Computed values

Q: What does PBEsol give for YAgCd [P-62m, no. 189]?
A: The magnetization M is 0.00 μB/atom.

Q: What does r²SCAN give for 2H-LiNbSe2 [P63/mmc, no. 194]?
A: The V/N is 18.3 Å³/atom.

Q: What does PBEsol give for LaRuGe3 [I4mm]?
A: The magnetization M is 0.00 μB/atom.

Q: What does r²SCAN give for a (10-14) slab of WNiP2 [P63/mmc, no. 194] (non-spin-polarized)?
A: The specific surface energy is 1.63 J/m².

Task: estimate the r²SCAN result for NaMo6S8 [P-3, no. 147].
Answer: V/N 16.8 Å³/atom

Q: What does r²SCAN give for ordered Ge0.5Si0.5O2 [I-4, no. 82]?
A: The formation energy from the elements is -2.37 eV per atom.

Task: estimate the r²SCAN result for HfZrO4 [I41/a].
Answer: volumetric mass density 8.25 g/cm³, formation energy with respect to competing phases 38 meV/atom and energy of cohesion 7.64 eV per atom

Task: estimate the HSE06 result for KBiTi2O6 [P3, no. 143].
Answer: formation energy from the elements -2.39 eV per atom

Task: estimate the HSE06 result for Ca2(CN2)F2 [P21/m, no. 11].
Answer: V/N 14.4 Å³/atom

Task: estimate the HSE06 result for LiScO2 [I41/amd, no. 141].
Answer: calculated VBM–CBM gap 5.75 eV

Q: What does r2SCAN+rVV10 give for Ti5C3O2 [R-3m, no. 166]?
A: The magnetization M is 0.00 μB/atom.

Task: estimate the r2SCAN with independent particles and optB86b-vdW's gap, where absorption reaches 1 per μm result for cubic GeTe.
Answer: photon energy at which the absorption coefficient reaches 1 μm⁻¹ 0.32 eV

Task: estimate the PBEsol result for BeB2C2 [Pmmn, no. 59].
Answer: direction-averaged CLTE (PBEsol, full QHA, T = 300 K) 3.4 10⁻⁶/K and proportion of the expansion from γ > 0 modes offset by γ < 0 modes at room temperature in PBEsol 0.0 %

Task: estimate the r²SCAN result for LiBiMgO4 [Imma, no. 74].
Answer: formation energy from the elements -1.80 eV per atom

Q: What does r2SCAN+rVV10 give for ScNiSi [Pnma, no. 62]?
A: The volumetric mass density is 4.99 g/cm³, the formation energy with respect to competing phases is -45 meV/atom, the energy of cohesion is 5.57 eV per atom and the D(EF) is 0.43 per eV per atom.

Task: estimate the r2SCAN with spin-orbit coupling result for Li4CaBi2 [R-3m] (temperature: 600, doping: 20).
Answer: electron conductivity effective mass m*c (n = 10²⁰ cm⁻³, T = 600 K) 0.41 m_e, (S²σ)_max for electron doping (CRTA, τ = 10 fs, T = 600 K) 40.1 μW/(cm K²), peak thermoelectric power factor (PF) for electrons along the most favorable axis at 600 K with a constant relaxation time of 10 fs 60.5 μW/(cm K²), p-type conductivity mass at 600 K and a doping level of 10²⁰ cm⁻³ 0.38 m_e, (S²σ)_max for hole doping (CRTA, τ = 10 fs, T = 600 K) 12.0 μW/(cm K²) and p-type PF_max (best axis, 600 K, τ = 10 fs) 12.7 μW/(cm K²)

Task: estimate the linear response in PBEsol result for Ca4In2N [Cmmm].
Answer: electron-phonon coupling constant 0.22

Task: estimate the HSE06 result for BaPtO2 [Cmcm].
Answer: calculated VBM–CBM gap 3.56 eV

Q: What does r²SCAN give for SrS3 [Imm2, no. 44]?
A: The V/N is 27.4 Å³/atom.

Q: What does r²SCAN give for NbPd2Pt [I4/mmm, no. 139]?
A: The width of the photon-energy range with indefinite permittivity is 0.00 eV, the metric chroma (C*) is 7, the lightness L* is 80, the a* (+ red, − green) is 2, the b* component in CIE L*a*b* color space is -6 and the lowest plasma energy ħω_p over all polarisations is 3.80 eV.

Q: What does HSE06 give for SrHCl [P4/nmm, no. 129]?
A: The calculated direct gap Eg^dir is 5.04 eV.

Q: What does r²SCAN give for LuYSb2 [R-3m]?
A: The formation energy from the elements is -1.30 eV per atom.

Task: estimate the r2SCAN+rVV10 result for PtSeS [P3m1, no. 156].
Answer: V/N 19.8 Å³/atom

Q: What does r²SCAN give for Y2Mg2Ru [I4/mmm, no. 139] (wavelength: 633, thickness: 10)?
A: The lowest plasma energy ħω_p over all polarisations is 4.16 eV, the reflectivity at 633 nm is 60 %, the localised surface plasmon Q factor (−ε1/ε2) for 633 nm light is 0.32, the lightness L* is 81, the a* (+ red, − green) is 0.00 and the b* component in CIE L*a*b* color space is 2.

Q: What does r²SCAN give for delta-TaN [Fm-3m, no. 225]?
A: The formation energy from the elements is -0.95 eV per atom.
In experiments on TaN (phase not stated), the formation enthalpy is -252.4 kJ/mol (298 K).

Task: estimate the r2SCAN+rVV10 result for Sb2O2(CO3) [C2221, no. 20] (remark: without LO-TO splitting).
Answer: maximum zone-center phonon frequency (no LO-TO splitting) 1431 cm-1

Q: What does r²SCAN give for Na2PtH4 [I4/mmm]?
A: The V/N is 12.8 Å³/atom.
Experimentally, it has a volume of 13.49 Å³/atom (diffraction).

Task: estimate the r²SCAN result for CeNiBe [P-62m].
Answer: electron-phonon resistivity at 300 K 66.1 μΩ-cm

Task: estimate the HSE06 result for SmMgCuAs2 [P3m1] (remark: 4f levels left out).
Answer: calculated direct gap Eg^dir 1.71 eV

Task: estimate the HSE06 result for RaCO3 [R3m].
Answer: calculated direct gap Eg^dir 6.07 eV

Task: estimate the r²SCAN result for Nb2GeB2 [P63/mmc, no. 194].
Answer: formation energy from the elements -0.67 eV per atom

Task: estimate the r²SCAN result for Rb3ScOF4 [Immm, no. 71].
Answer: magnetization M 0.00 μB/atom